crystal, system, method, average volume per atom [Å³/atom], measured
zinc-blende indium(III) nitride, +2% [111] uniaxial strain, DFT-PBEsol, 15.6, unstrained InN (P63mc): volume = 15.39 Å³/atom (diffraction)